First-principles data

* orthorhombic NiGe in Pnma, no. 62: LDA electronic DOS in a window of about ±0.2 eV centered on the Fermi energy 0.289 states/eV per atom
* monoclinic ordered Zr0.5Ti0.5Se2 in P2/m, no. 10: LDA electronic DOS in a window of about ±0.2 eV centered on the Fermi energy 0.237 states/eV per atom
* monoclinic ScCuO2 in C2/m, no. 12: LDA average volume per atom 12.2 Å3/atom [lab value: ScCuO2 (P63/mmc): volume = 12.78 Å³/atom (11 K, diffraction)]
* InAlAs2 in R3m, Pb substituting for In, under -1.2% of biaxial strain in the (0001) plane ({111} on the underlying cubic axes), 1 in 7: PBE ΔE_sub 1.33 eV
* orthorhombic InAlGaN3 in Pmm2, no. 25, neutral V_In (site 2 of 2), 24-atom cell: HSE06@PBE calculated gap between the highest occupied and lowest unoccupied levels 0.789 eV, cell spin magnetic moment 3 μ_B, largest local spin magnetic moment μ_spin 0.250 μ_B
* cubic TiNiSi in F-43m, no. 216, (110)-oriented surface, 5.9 Å film: PBE (remark: doubtful: it includes the strain energy of another functional's geometry) γ_surf 2.37 J/m^2
* orthorhombic SnSeS in Imma, no. 74, (110)-oriented surface, 13.3 Å film: PBEsol calculated band gap 0.43 eV [lab value: SnSeS (alloy, P-3m1): band gap = 1.59 eV (nanostructure, diffuse reflectance)]
* orthorhombic ScPb2TaO6 in Amm2, no. 38, In_Pb, 1 in 6: PBE unit cell dimension a 8.148 angstrom, lattice parameter b 5.845 angstrom, lattice parameter c 5.966 angstrom, average bond length at the dopant site (3 nearest neighbors) 2.265 angstrom, relative change in volume per atom -0.077 %
* monoclinic ordered Hf0.5Zr0.5SeTe in P2/m, no. 10, isolated sheet, 1 layer: LDA (remark: doubtful) electronic DOS in a window of about ±0.2 eV centered on the Fermi energy 0.203 states/eV per atom
* monoclinic YCBr in C2/m, no. 12, neutral Br_C, 24-atom cell, from the pure elements: PET-OMat-S (machine-learned potential) (remark: doubtful: it includes the strain energy of another functional's geometry) E_f 2.96 eV
* hexagonal NiFe in P-6m2, no. 187, (11-20)-oriented surface, 8.6 Å film: PBEsol electronic DOS in a window of about ±0.2 eV centered on the Fermi energy 0.947 states/eV per atom, largest local spin magnetic moment μ_spin 2.935 μ_B
* orthorhombic CoPt2Ni in Pmmm, no. 47, (110)-oriented surface, 6.5 Å film: PBE γ_surf 1.72 J/m^2
* monoclinic HfTi2VO8 in P2, no. 3: B3LYP (remark: doubtful) calculated largest eigenvalue gap in the neighborhood of the Fermi level 2.403 eV
* rhombohedral AuCrS2 in R-3m, no. 166: r2SCAN largest local spin magnetic moment μ_spin 3.029 μ_B
* Cu2Cd3Sn3O8 in C2, neutral Cd-on-Sn antisite (site 1 of 2), 32-atom cell, from the pure elements: r2SCAN+D3(BJ)-ATM (remark: doubtful: it includes the strain energy of another functional's geometry) E_f 1.22 eV
* Mo4S5SeTe2 in P3m1, neutral Te interstitial, 36-atom cell, from the pure elements: vdW-DF-C09 (remark: doubtful: it includes the strain energy of another functional's geometry) E_f 2.28 eV
* beta-NaS, Sb_S, under +1% of biaxial strain in the (0001) plane, 1 in 16: SevenNet-l3i5 (machine-learned potential) ΔE_sub 1.35 eV
* rhombohedral In4Ga4As4BiSb3 in R3m, no. 160: HSEsol (remark: doubtful: it includes the strain energy of another functional's geometry) ΔH_mix relative to InGaAsBi (R3m) and InGaAsSb (R3m) 3.636 meV atom⁻¹
* Ge2STe in R3m, (11-20) surface, 8.0 Å film: PBEsol γ_surf 0.27 J/m^2
* orthorhombic Ge5Si in Imm2, no. 44: PW91 calculated lowest direct bandgap 0.509 eV
* rock-salt AgCl in Fm-3m, no. 225, (001)-oriented surface, 8.2 Å film: r2SCAN IP 5.52 eV [lab value: AgCl (Fm-3m): ionisation energy = 6 eV (photoemission threshold)]
* trigonal SnGe2 in P-3m1, no. 164, (10-11)-oriented surface, 7.0 Å film, hydrogen-capped: AM05 calculated band gap 0.00 eV
* triclinic ordered Al0.625In0.375P0.5As0.5 in P1, no. 1: RPBE (remark: doubtful: it includes the strain energy of another functional's geometry) ΔH_mix relative to In2PAs (Cm) and Al2PAs (Cm) 19.34 meV atom⁻¹
* orthorhombic ordered Sn0.25Ge0.25Si0.5O2 in Cmmm, no. 65, neutral V_O (next to 1 Ge, 1 Si and 1 Sn), 24-atom cell: PBEsol average outward displacement of the defect's nearest neighbors -0.103 angstrom, greatest distance moved by any host atom 0.359 angstrom
* ferroelectric NaNO2, Zr_Na, 1 in 8: PBEsol cell spin magnetic moment 2.994 μ_B, largest local spin magnetic moment μ_spin 0.380 μ_B
* rhombohedral ordered Rb0.5Na0.5F in R-3m, no. 166: PBEsol calculated largest eigenvalue gap in the neighborhood of the Fermi level 5.692 eV, calculated gap between the highest occupied and lowest unoccupied levels 5.692 eV
* MnVC2 in P-6m2: PBE electronic DOS in a window of about ±0.4 eV centered on the Fermi energy 0.448 states/eV per atom
* InPb, (010) slab, about 10 Å thick ({110} on the underlying cubic axes), with Sn for the outermost In: LDA (remark: doubtful) electronic DOS in a window of about ±0.2 eV centered on the Fermi energy 0.496 states/eV per atom
* Mg4ZnO5 in C2/m, (100) surface, 17.2 Å film: PBEsol CBM depth below vacuum 4.03 eV
* tetragonal ordered ZrGe0.5Si0.5O4 in I-4, no. 82, Ta_Zr (site 1 of 2), 1 in 4: PBEsol cell spin magnetic moment 0.999 μ_B
* monoclinic GaB6As in C2, no. 5, neutral V_B (site 3 of 12), 32-atom cell: r2SCAN electronic DOS in a window of about ±0.4 eV centered on the Fermi energy 0.105 states/eV per atom
* tetragonal ordered Sc0.5Al0.5N in I41/amd, no. 141, (001)-oriented surface, 6.3 Å film: LAK calculated lowest direct bandgap 1.855 eV